At the r2SCAN+rVV10 with HSE06 band edges level, MgO(100) with a WSi₂(001) overlayer (remark: this method failed a lab check: a barrier's change between two metals on one substrate) shows an electron injection barrier of 3.04 eV and a hole injection barrier of 3.65 eV.
According to r2SCAN+rVV10 with HSE06 band edges, Imma Zn2SnO4(100) [spinel (110)] on F-43m SiC(110) has a valence band lineup (Zn₂SnO₄ measured from SiC) of -0.266 eV and a conduction band lineup (Zn₂SnO₄ measured from SiC) of 0.326 eV.
At the r2SCAN level, WO₃ (tungstia) (P2₁/c) shows a volume of 13.3 Å3/atom. Experimentally, WO3 (P4/nmm) has a volume of 13.83 Å³/atom (diffraction).
At the r2SCAN+rVV10 with HSE06 band edges level, BiO₂(111) on a Nb₂O₅(111) substrate shows a valence band lineup (BiO₂ measured from Nb₂O₅) of 0.118 eV and a conduction band lineup (BiO₂ measured from Nb₂O₅) of -1.68 eV.
According to r2SCAN, orthorhombic beryllium silicon nitride (Pna2₁) has an E_f of -1.39 eV atom⁻¹.
At the r2SCAN+rVV10 with HSE06 band edges level, ScN(100) on an AlGaN₂(010) [wurtzite (10-10)] substrate shows a valence band lineup (ScN measured from AlGaN₂) of 1.78 eV and a conduction band lineup (ScN measured from AlGaN₂) of -1.68 eV.
According to r2SCAN+rVV10, the Mg(0001)/CoSi₂(111) interface has an interface separation energy of 2.00 J/m^2, a minimum distance across the interface d_min of 2.59 Å and a CPD of -1.37 eV.
According to r2SCAN, CaMg₂N₂ (calcium magnesium nitride) (P3̄m1) has a shear modulus G of 82 GPa and an E-modulus of 198 GPa.
According to r2SCAN, WSi2 on BP(110) has a γ_int of 2.35 J/m^2.
At the r2SCAN level, AlSb(001) covered by In shows a γ_int of 0.331 J/m^2.
At the r2SCAN level, In₂LaNi₃ (P6/mmm) shows an E_f of -0.31 eV atom⁻¹.
According to r2SCAN+rVV10 with HSE06 band edges, Fm-3m NaCl(100) on R-3m RbYS2(10-11) has a valence band lineup (NaCl measured from RbYS₂) of -2.22 eV and a conduction band lineup (NaCl measured from RbYS₂) of 1.24 eV.